Computed values

trigonal GST147
functional: HSE06@PBE
remark: doubtful: the step to a band edge, which was taken from another method's bands, may not hold here
calculated Eg: 0.24 eV
experimental value: GeSb4Te7 (amorphous): optical gap 0.5 eV (film, optical transmission)

silicon(IV) sulfide in P63/mmc
functional: DFT-PBE
mass density: 1.302 g/cm3
⟨dNN⟩: 2.121 Å
cell length a: 6.933 Å
unit cell dimension c: 11.30 Å
average distance from the S site to its 2 nearest neighbors: 2.122 Å
experimental value: SiS2 (orthorhombic, Ibam): density 2.04 g/cm³

RuZrMo4N6 in P3m1, +2% uniaxial strain along [1-100], other dimensions held
functional: DFT-PBE
calculated Eg: 0.00 eV

W2Mo2S3Se5 in P3m1, (0001) in-plane biaxial strain of -3%
functional: HSE06@PBE
calculated Eg^dir: 1.944 eV

Co2PtPd in Pmmm
functional: EAM (force field)
volume: 13.0 Å³/atom

ReSSe, two-dimensional crystal, at the lattice parameters of WSSe
functional: DFT (r2SCAN)
mean density of states in a window of roughly ±0.2 eV centred on EF: 1.302 states/eV per atom

WS2 in P63/mmc, -0.5% biaxial strain in the (0001) plane
functional: PBE+D3(BJ)
cell length a: 3.138 Å
unit cell dimension c: 12.15 Å
mass density: 7.948 g/cm3
⟨dNN⟩: 2.404 Å
smallest first-neighbour distance of tungsten: 2.404 Å
maximum distance from W to its first-shell neighbors: 2.404 Å
experimental value: unstrained WS2 (2H, P63/mmc): a = 3.154 Å; unstrained WS2 (P63/mmc): density 7.73 g/cm³

ordered Cd0.5Hg0.5S in P3m1
functional: DFT-PBEsol
mass density: 6.215 g/cm3
⟨dNN⟩: 2.535 Å
cell length a: 4.151 Å
unit cell dimension c: 6.752 Å
average distance from the Hg site to its 4 nearest neighbors: 2.546 Å

Pb2CoWS6 in Fm-3m, P = 8 GPa
functional: DFT-PBE
remark: doubtful
mean density of states in a window of roughly ±0.2 eV centred on EF: 0.478 states/eV per atom
spin polarization near EF: 16.82 %

In3AlB2N6 in Cm
functional: TPSS
calculated Eg: 0.00 eV

TiW in Pm-3m, (001) in-plane biaxial strain of -1%
functional: EAM (force field)
lowest zone-center optical phonon frequency (negative if imaginary): 252.9 cm^-1

In3GaP2As2 in Cm, +1% uniaxial strain parallel to [010]
functional: DFT-PBEsol
energy difference ΔE with respect to the unstrained lattice: 0.656 meV atom⁻¹
applied uniaxial stress (σ > 0 for tension): 0.851 GPa

SnGeSiN4 in Pm, +2% biaxial strain in the (001) plane
functional: DFT-PBE
conduction-band effective mass: 0.25 m₀

ordered PbS0.5Se0.5 in Amm2
functional: revPBE
directional harmonic mean hole mass ⟨1/mh*⟩⁻¹: 0.216 m₀

NiAg in P-6m2
functional: DFT (r2SCAN)
Fermi-surface average of vF: 3.461 10⁵ m/s

Zn2AsI in P3m1
functional: PET-OMat-S (machine-learned potential)
formation energy per atom: -0.20 eV per atom

CaMg2Sb2 in P-3m1
functional: DFT (r2SCAN)
volume: 28.5 Å³/atom
experimental value: volume 28.51 Å³/atom (diffraction)

Mg2TiSnO6 in R3
functional: DFT-PBE
conduction-band effective mass: 0.62 m₀

PbGe4Si7 in Cm
functional: DFT (LDA)
calculated Eg: 0.00 eV

Pb2TiSnO6 in P4/mmm
functional: r2SCANh
calculated Eg: 2.92 eV

IrCo2Ni in P3m1, +1% uniaxial strain parallel to [1-100]
functional: LAK
remark: doubtful: the cell may not be fully relaxed
energy difference ΔE with respect to the unstrained lattice: 0.643 meV atom⁻¹
applied uniaxial stress (σ > 0 for tension): 2.275 GPa

MnCoPd in P3m1
functional: MACE-MPA-0 (machine-learned potential)
bulk modulus: 126 GPa

GaAl5P3Sb3 in Cm
functional: PET-OMat-S (machine-learned potential)
VRH shear modulus G: 31.38 GPa
Young's modulus (Voigt–Reuss–Hill average): 79.78 GPa
Poisson's ratio (Voigt–Reuss–Hill average): 0.271
Vickers hardness (empirical model): 4.739 GPa
aggregate compressional wave velocity VP: 5.255 km/s
isotropic aggregate VS: 2.945 km/s

FeCoSi4 in Fd-3m
functional: WC
remark: doubtful: it includes the strain energy of another functional's geometry
energy relative to the R-3m ordering: 0.441 meV atom⁻¹

Sb2SSeI2 in P21/m
functional: PBE+D3(BJ)
directional harmonic mean hole mass ⟨1/mh*⟩⁻¹: 1.219 m₀

breithauptite (nickel monoantimonide) in P63/mmc, (0001) in-plane biaxial strain of +2%
functional: DFT (r2SCAN)
mean density of states in a window of roughly ±0.2 eV centred on EF: 0.530 states/eV per atom
Fermi-surface average of vF: 5.906 10⁵ m/s
energy difference ΔE with respect to the unstrained lattice: 9.191 meV atom⁻¹
average in-plane normal stress (+ tensile, − compressive): 4.027 GPa

Ga3AlN4 in Amm2
functional: DFT-PBEsol
low-frequency dielectric constant: 9.9

AuBr in P42/ncm, -2.4% biaxial strain in the (001) plane
functional: PBE+D3
volume: 25.8 Å³/atom
experimental value: unstrained AuBr (P42/ncm): volume 28.02 Å³/atom (diffraction)

KZnLaH6 in P3m1
functional: revPBE
remark: doubtful: it includes the strain energy of another functional's geometry
formation energy per atom: -0.21 eV per atom

NaHS in P21/m, +3.6% shear strain between [001] and [010]
functional: DFT-PBEsol
energy difference ΔE with respect to the unstrained lattice: 0.434 meV atom⁻¹
shear stress σs: 0.244 GPa

selenium monosulfide in P2, P = 3 GPa
functional: revPBE+D3
calculated Eg: 0.46 eV

ScCu2InO4 in P2/m, -4.5% [100] uniaxial strain, lateral dimensions fixed
functional: DFT-PBEsol
remark: doubtful
directional harmonic mean hole mass ⟨1/mh*⟩⁻¹: 1.046 m₀